compound & space group & system & method & result & measured \\
\hline
tetragonal Ca$_{2}$ZnN$_{2}$ & I4/mmm & uniaxially strained by +2.4% along [110] & PBE & computed minimum direct energy gap 1.025 eV & unstrained Ca2ZnN2 (crystalline Ca2ZnN2, I4/mmm): smallest direct gap 1.9 eV (powder) \\
monoclinic Cu$_{2}$InAlO$_{4}$ & P2/m & - & HSE06 & computed bandgap 2.52 eV & - \\